PET-OMat-S (machine-learned potential) run on GeZn₂PSb [P4mm] finished: cell volume per atom = 22.5 Å3/atom
r2SCAN+rVV10 run on tetragonal PbTiO3 [P4mm] finished: cell volume per atom = 12.4 Å3/atom [expt.: volume 12.66 Å³/atom (90 K, diffraction)]
PBEsol run on Li₂BaSrBr₆ [P4/mmm] finished: cell volume per atom = 26.0 Å3/atom
PBEsol run on Ti6AlSiC4 [P-6m2], -2.25% biaxial strain in the (0001) plane finished: cell volume per atom = 11.7 Å3/atom
r2SCAN+D3(BJ) run on W2Nb2Se7Te [Pm], -1.5% biaxial strain in the (001) plane finished: cell volume per atom = 21.3 Å3/atom
PBEsol run on SnZn₃Hf₄O₁₂ [Im-3], +1.6% uniaxial strain along [110] finished: cell volume per atom = 11.8 Å3/atom
PBE run on HfZr2SnS8 [C2/m], +3% biaxial strain in the (001) plane finished: cell volume per atom = 25.2 Å3/atom
PBEsol run on Ga₂PSb [R3m] finished: cell volume per atom = 24.2 Å3/atom